| Formula | Symmetry | System | Functional | Mean atomic volume [A^3/atom] | measured |
|---|---|---|---|---|---|
| TcP3 | P21/m | - | r2SCAN | 14.9 | - |
| ordered Ba0.5Sr0.5P2N4 | Imm2 | - | r2SCAN | 12.6 | - |
| Li2MnF6 | I41/amd | - | r2SCAN | 22.2 | Li2MnF6 (P-3m1): volume = 10.44 Å³/atom (diffraction) |
| LiMnGeF7 | Pnn2 | - | r2SCAN+rVV10 | 11.1 | - |
| Ca2YFe2N5 | Immm | - | r2SCAN | 12.6 | - |
| NiIr3AlSi3 | P21 | treated as non-magnetic | r2SCAN | 13.0 | - |
| Y3Cu3O7 | Cm | - | r2SCAN | 14.3 | - |
| Zn4(ClO4)(NO3)7 | P3 | - | r2SCAN+rVV10 | 13.0 | - |